Computed values

We ran HSE06+D3(BJ) on PoSe2 (C2/m, No. 12) and found that its calculated band gap is 0.89 eV.

We ran HSE06 on CuGaW2O6 (copper gallium tungsten oxide) (R3, No. 146) and found that its calculated band gap is 0.00 eV.

We ran evGW0@r2SCAN on CaY2SnO6 (calcium yttrium tin oxide) (R3, No. 146) (ε_biax = +1.5% in the (10-10) plane) and found that its calculated band gap is 5.69 eV.

We ran HSE06 on Be2TeO (Cm, No. 8) and found that its calculated band gap is 2.89 eV.

We ran PBEsol+DMFT on RhPtAl2 (Pmmm) and found that its calculated band gap is 0.00 eV.

When Ca4PCl5 (C2/m, No. 12) is calculated with DD-RSH-CAM, the calculated band gap is 3.99 eV.

In the lab, HfGe2 (Cmcm) shows a band gap of 0 eV (a metal, no gap). We ran HSEsol+SOC on C49 hafnium digermanide and found that its calculated band gap is 0.00 eV.

When spinel CdIn2O4 (Fd-3m) is calculated with r2SCAN+D3(BJ)-ATM, the calculated band gap is 1.57 eV.

When YZrBi intermetallic (I4/mmm, No. 139) (at the lattice parameters of ScZrBi) is calculated with HSE06, the calculated band gap is 0.00 eV.

We ran HSE06 on PbGeSi6 (Amm2, No. 38) (remark: doubtful: so small a gap may close between the k-points) and found that its calculated band gap is 0.07 eV.

We ran HISS on YNi3Ag2 intermetallic (P6/mmm, No. 191) and found that its calculated band gap is 0.00 eV.

Measurements on HfS3 (P21/m) find a band gap of 2.45 eV (monoclinic P2_1/m, single crystal, UV-VIS absorption). We ran r2SCANh on hafnium trisulfide (P2_1/m, No. 11) and found that its calculated band gap is 1.99 eV.

When Sr3Al2As4 (strontium aluminum arsenide) (C2/c, No. 15) (external pressure of 1 GPa) is calculated with HSEsol, the calculated band gap is 1.71 eV.

We ran HSE06 on KAuC2 (P4/mmm) and found that its calculated band gap is 2.90 eV.

We ran DD-PBE0 on NaAgC2N2 (R-3m, No. 166) and found that its calculated band gap is 4.99 eV.

We ran DD-RSH-CAM on MgZn3STe2Se (Pmm2) and found that its calculated band gap is 2.42 eV.

When YSc2InN4 (yttrium scandium indium nitride) (R3m, No. 160) is calculated with CAM-B3LYP, the calculated band gap is 4.98 eV.

We ran r2SCAN on Sn4As7N (R3) and found that its calculated band gap is 0.00 eV.

We ran r2SCAN on scheelite-type hafnium germanate (+2.4% strain along [100], no Poisson relaxation) and found that its calculated band gap is 4.74 eV.

We ran r2SCAN on Cu2SnGeAs4 (I-4, No. 82) and found that its calculated band gap is 0.00 eV.

We ran DD-PBE0 on RbVCl6 (rubidium vanadium chloride) (R-3, No. 148) and found that its calculated band gap is 2.45 eV.

When Al2BP2As (P3m1, No. 156) ((10-10) in-plane biaxial strain of -1.5%, no out-of-plane cell relaxation) is calculated with HSEsol, the calculated band gap is 1.56 eV.

As measured, unstrained BN (hexagonal, P63/mmc) has a band gap of 5.8 eV (direct). We ran HSE06 on h-BN (P63/mmc) (+0.75% uniaxial strain along [1-100]) and found that its calculated band gap is 5.49 eV.

We ran r2SCAN on Mg2STe (P3m1) (+1.5% biaxial strain in the (0001) plane) and found that its calculated band gap is 2.20 eV.

We ran HSE06 on PbYAgS2Se (Cmcm, No. 63) and found that its calculated band gap is 1.89 eV.

We ran HSE06 on Hf2CdC (hafnium cadmium carbide) (R3m, No. 160) and found that its calculated band gap is 0.00 eV.

We ran HSE06 on AgSiP (R3m) and found that its calculated band gap is 1.38 eV.

We ran HISS on Zr2GaC (zirconium gallium carbide) (R-3m, No. 166) and found that its calculated band gap is 0.00 eV.

When Ge2BiSbS5 (Cm) (on the lattice of Ge2BiSbSe5) is calculated with mBJ, the calculated band gap is 0.76 eV.

In experiments on Ta2O5 (phase not stated), the band gap is 4.0 eV (approximate). When Ta2O5 (Cmmm) is calculated with PBEsol, the calculated band gap is 2.16 eV.

When 2H-vanadium ditelluride is calculated with PBEsol, the calculated band gap is 0.00 eV.

We ran HSEsol on ordered CdS0.25Se0.75 (R3m, No. 160) and found that its calculated band gap is 1.40 eV.